Simulation summary

crystal, symmetry, case, observed, theory, remark, result
Ti2Si2O7, C2/m, +1.5% uniaxial strain along [010], -, PBEsol+DMFT, -, largest long-lived d-shell local moment in the paramagnetic state 0.961 μ_B; max. instantaneous d moment 1.304 μ_B
BiZnHf, I4/mmm, shear strain of +1.5% between the [110] and [001] directions, -, PET-OMAD-S (machine-learned potential), -, energy relative to the unstrained structure 0.503 meV/atom; shear component of the stress tensor 0.492 GPa
GdSH, P4/nmm, pressure: 4 GPa, -, PBEsol, -, ΔV/V0 -4.100 %
Zr6Cr, R-3, -, -, PET-OMat-S (machine-learned potential), -, C44 10.43 GPa; polycrystalline Poisson's ratio ν (Hill average) 0.435; longitudinal wave velocity of the polycrystalline aggregate 3.909 km s⁻¹; polycrystalline shear wave velocity 1.326 km s⁻¹; θD from the mean sound velocity 161.3 K
C10H16N2S2, P-1, pressure: 1 GPa, -, r2SCAN+D4, doubtful, average electron effective mass 2.36 m0
MnTa2, I4/mmm, -, -, RPA@r2SCAN, -, formation energy from the elements -0.17 eV/atom
PtBaSi3, I4mm, -, -, r2SCAN, without LO-TO splitting, maximum zone-center phonon frequency (no LO-TO splitting) 349 cm⁻¹
thiourea (CH4N2S) phase VI, Pnma, at 4 GPa, -, r2SCAN+D3(BJ), -, distance from sulfur to the furthest atom in its first coordination sphere 1.705 Å; ΔV/V0 -15.78 %
BaIn2O4, R-3m, -, "BaIn2O4 (monoclinic, P21/c): band gap = 2.8 eV (powder, diffuse reflectance)", r2SCAN+rVV10, -, "theoretical direct gap Eg,dir 1.619 eV"
orthorhombic perovskite TiCdO3, Pnma, +1.6% strain applied along the [001] axis, -, evGW0@r2SCAN, -, strong-absorption edge at α = 10 × 10⁴ cm⁻¹ 4.192 eV; power reflection coefficient at 589 nm 17.09 %; index of refraction at 589 nm 2.409; imaginary refractive index (589 nm) 0.000; index of refraction at 193 nm 1.670; imaginary refractive index (193 nm) 1.327
In3AlP3As, P3m1, -0.75% biaxial strain in the (0001) plane, -, DD-r2SCANH, -, "theoretical direct gap Eg,dir 1.511 eV"
Al5CoMn4, P4/mmm, -, -, SOGGA11, -, power reflection coefficient at 589 nm 50.64 %; index of refraction at 589 nm 2.470; imaginary refractive index (589 nm) 2.824; index of refraction at 193 nm 1.885; imaginary refractive index (193 nm) 2.703
CO2, Cmce, pressure: 1 GPa, "CO2 (alpha-CO2 (cubic), Pa-3): highest zone-centre phonon = 2344 cm⁻¹ (film, 65 K, infrared transmission spectroscopy)", optB86b-vdW, without LO-TO splitting, maximum zone-center phonon frequency (no LO-TO splitting) 2353 cm⁻¹
SrZrIrAl, F-43m, -, -, HSEsol, -, theoretical Eg 1.12 eV
Cr2Nb2TaN5, Imm2, pressure: 10 GPa, -, HISS, -, max. atomic spin moment ms 2.565 μ_B
PdZrSi, P-62m, -, -, LDA, doubtful: it includes the strain energy of another functional's geometry, formation energy from the elements -1.03 eV/atom
CaRh3Ge2, P6/mmm, -2% uniaxial strain along [0001], -, HISS, "doubtful: differences from other cells or methods may come from unequal k-meshes, smearings or other settings", electronic density of states near the Fermi level (within about 0.2 eV) 0.247 states/eV per atom
beta-TeO3, -, -, volume = 11.27 Å³/atom (diffraction), HSE06, -, mean atomic volume 11.5 Å³ per atom
Sc2SiO5, Pnma, -, Sc2SiO5 (C2/c): density = 3.49 g/cm³, r2SCAN, -, mass density 3.208 g/cm³; mean distance to the closest neighbouring atom 1.766 Å; lattice parameter a 8.269 Å; cell length b 6.442 Å; unit-cell parameter c 7.697 Å; d_avg (Sc site to first-shell neighbours) 2.079 Å
Ta2O5, C2/m, -2.25% (010) biaxial strain, -, r2SCAN, -, "direction-averaged hole mass mh (harmonic mean) 1.261 m0; energy relative to the unstrained structure 8.763 meV/atom; average in-plane normal stress (+ tensile, − compressive) -3.344 GPa"
TaGaBa2O6, Fm-3m, -, -, WC, -, average electron effective mass 1.08 m0
CuAlCo5, I4mm, +0.8% (001) biaxial strain, -, HSE06, doubtful: the cell isn't fully relaxed, net magnetization 1.28 μ_B/atom
AsAt3, R-3, -, -, vdW-DF2, doubtful, direction-averaged hole mass mh (harmonic mean) 2.477 m0
Lu2CCl2, P-3m1, keeping the Sc2CCl2 lattice, -, rVV10, -, C13 42.35 GPa; C33 126.9 GPa; C44 22.38 GPa; polycrystalline Poisson's ratio ν (Hill average) 0.295
In2Ga2B2AsSb5, Pmm2, -, -, r2SCAN, -, mean atomic volume 25.8 Å³ per atom
ZnNaCsS2, C2/c, +3% strain applied along the [100] axis, -, r2SCAN, -, average electron effective mass 0.28 m0
CaCu4SbAs, Cmmm, at 6 GPa, -, WC, -, electronic density of states near the Fermi level (within about 0.4 eV) 0.232 states/eV per atom
CsCl-type RuV, -, -, volume = 13.37 Å³/atom (diffraction), LDA, -, mean atomic volume 12.9 Å³ per atom
CsHgZnSe2, Cmme, -, -, vdW-DF3-opt1, doubtful: it includes the strain energy of another functional's geometry, formation energy from the elements -0.59 eV/atom
MnTi2Se4, C2/m, spins up-up-down, -, AM05, -, net magnetization 0.17 μ_B/atom
Pt3PdZr4Ge4, Pm, -, -, PBEsol, "doubtful: the average over energy may be far from the value at the Fermi level itself, and can even change the other way", electronic density of states near the Fermi level (within about 0.4 eV) 0.293 states/eV per atom
NiLaAs2, P4/nmm, -1% (001) biaxial strain, -, r2SCAN, -, strain perpendicular to the (001) plane 1.160 %